When MnNi2Zn [Pmmm] is calculated with PET-OMat-S (machine-learned potential), the volume is 12.1 Å³ per atom.
When CaPbPI [Pmm2] is calculated with PBE+D3(BJ), the volume is 39.8 Å³ per atom.
We ran GGA-PBEsol on FeGe2 [Fmmm] (+1.5% shear, axes [100] and [001]) and found that its density of states within about 0.4 eV of the Fermi level is 0.465 states/eV per atom, its largest spin moment on one atom is 1.284 μB and its shear stress is 1.087 GPa. Measurements on unstrained FeGe2 (I4/mcm) find an ordered moment of 1 μB (for Fe, 4.2 K, approximate).
We ran PET-OMat-S (machine-learned potential) on GeBiSbTe4 [Cm] (remark: doubtful: it includes the strain energy of another functional's geometry) and found that its energy of formation is -0.14 eV per atom.
We ran r²SCAN on ordered Sn0.5Ge0.5N [I-42d] and found that its lattice constant a is 5.520 Å, its lattice constant c is 7.590 Å, its density is 6.301 g/cm³, its mean distance to the nearest neighbour is 2.040 Å, its shortest distance from Ge to its first shell of neighbours is 1.869 Å and its longest distance from Ge to its first shell of neighbours is 1.869 Å.
We ran HSE06@PBE on InI [Pm-3m] and found that its theoretical band gap is 1.42 eV.
When CuAlF2Cl2 [P4mm] is calculated with PBE+D3(BJ), the mean electron mass is 0.34 electron masses.
We ran GGA-PBE on AlN [F-43m] (-0.8% biaxial strain in the (110) plane) (remark: without LO-TO splitting) and found that its top optical phonon is 653 cm⁻¹. In experiments on AlN (F-43m), the highest zone-centre phonon is 646 cm⁻¹ (film, infrared spectroscopic ellipsometry).
We ran GGA-PBEsol on rock-salt NbC (remark: without LO-TO splitting) and found that its top optical phonon is 542 cm⁻¹. Experimentally, it has a zone-centre TO phonon of 17 THz (zone-centre optical mode, TO and LO not distinguished).
We ran GGA-PBE on PbCd3Se2Te2 [Pm] and found that its mean electron mass is 0.29 electron masses.
We ran GGA-PBEsol on Mg2ZnO3 [P-3m1] (uniaxially strained by +0.8% along [0001]) and found that its static permittivity is 14.9.
We ran LDA on Bi2TiAlO6 [I4/m] (at 12 GPa) and found that its change in volume is -4.990 %.
When bromargyrite (AgBr) is calculated with PET-OMat-S (machine-learned potential), the volume is 24.9 Å³ per atom. In experiments on it, the volume is 24.07 Å³/atom (diffraction).
We ran PW91 on RuCo2Si6 [Immm] and found that its volume is 13.8 Å³ per atom.
When zeta phase FeZn13 is calculated with GGA-PBEsol, the volume is 13.7 Å³ per atom. When it is measured, the volume is 14.66 Å³/atom (293 K, diffraction).
When ordered HgS0.25Se0.75 [P3m1] (biaxial ε∥ = +1.2%, (0001) plane) is calculated with HSE, the theoretical band gap is 0.00 eV.